First-principles data

We ran PBEsol on ordered Cd0.75Zn0.25S [Pm] and found that its directionally averaged hole effective mass (harmonic mean) is 0.309 mₑ. When GeSnSSe [P4/mmm] is calculated with MACE-MPA-0 (machine-learned potential), the second-order elastic constant C44 is 13.25 GPa, the ν_H is 0.310, the polycrystalline longitudinal elastic wave velocity v_l is 4.225 km s⁻¹, the polycrystalline transverse sound velocity is 2.217 km s⁻¹ and the Θ_D (elastic) is 255.9 K. When AlIn2O6Sc [R3] (R3 order with 100% unlike pairs) is calculated with PBEsol, the total energy minus that of the R3 configuration in which 42% of pairs are unlike is -4.345 meV atom⁻¹. When high tridymite (silicon dioxide) (at 4 GPa) is calculated with non-SCC DFTB (tight binding), the cell volume per atom is 15.8 A^3/atom. When SiO2 (P63/mmc) at ambient pressure is measured, the volume is 15.23 Å³/atom (diffraction).